MgCu2SiTe4 (I-42m)
functional: PET-OMat-S+D3(BJ) (machine-learned potential)
bulk modulus B_0: 54 GPa

Ca2MgCu2 (#71)
functional: HSE06 hybrid DFT
bulk modulus B_0: 37 GPa

Na2AlF5 (#71)
functional: DFT (PBEsol)
bulk modulus B_0: 55 GPa

Rb4ZrTiAs4 (#23), using the Rb4ZrTiSb4 cell parameters
functional: HSE06 hybrid DFT
bulk modulus B_0: 4 GPa

antifluorite lithium selenide
functional: r2SCAN meta-GGA
bulk modulus B_0: 35 GPa

Ni4CuIn (#216)
functional: DFT (PBEsol)
bulk modulus B_0: 180 GPa

Ba4RuAu (#12)
functional: MACE-MPA-0 (machine-learned potential)
bulk modulus B_0: 12 GPa

V7Cu (#229)
functional: DFT (PBEsol)
bulk modulus B_0: 196 GPa

Ge4H8N2S2 (#15)
functional: rVV10
bulk modulus B_0: 13 GPa

HfPdAg (I4mm)
functional: DFT (PBEsol)
bulk modulus B_0: 160 GPa

Fe3Co4Sn (P4/mmm)
functional: PET-OMat-S (machine-learned potential)
bulk modulus B_0: 161 GPa

NbTiIr6 (#187)
functional: PET-OMAD-S (machine-learned potential)
bulk modulus B_0: 319 GPa

Sm2YMn4Sn4 (#71)
functional: PET-OMat-S (machine-learned potential)
bulk modulus B_0: 60 GPa

SrMgPd2Zn (#119)
functional: r2SCAN meta-GGA
bulk modulus B_0: 69 GPa

Li7Cu (#65), using the Ag7Cu cell parameters
functional: r2SCAN meta-GGA
bulk modulus B_0: 22 GPa

Hf2V3Rh (#166)
functional: r2SCAN meta-GGA
bulk modulus B_0: 184 GPa

In5GaAl2N4Sb4 (#6)
functional: PET-MAD-S 1.6 (machine-learned potential)
bulk modulus B_0: 67 GPa

Sr3MgO (#221)
functional: DFT (PBEsol)
bulk modulus B_0: 34 GPa

Sr4SiGe3 (#8)
functional: SevenNet-l3i5 (machine-learned potential)
bulk modulus B_0: 35 GPa

Ga4B2As5Sb (#156)
functional: BEEF-vdW
bulk modulus B_0: 65 GPa

scandium antimonide (#198)
functional: DFT (PBEsol)
bulk modulus B_0: 76 GPa
measured: ScSb (Fm-3m): bulk modulus = 58 GPa (powder, synchrotron X-ray diffraction under pressure)

SrFeAl2 (#11)
functional: DFT (PBEsol)
bulk modulus B_0: 50 GPa

Co2NiAl5 (#166)
functional: MACE-MPA-0 (machine-learned potential)
bulk modulus B_0: 125 GPa

FeNi12Ag3 (P4/mmm)
functional: DFT (PBEsol)
bulk modulus B_0: 199 GPa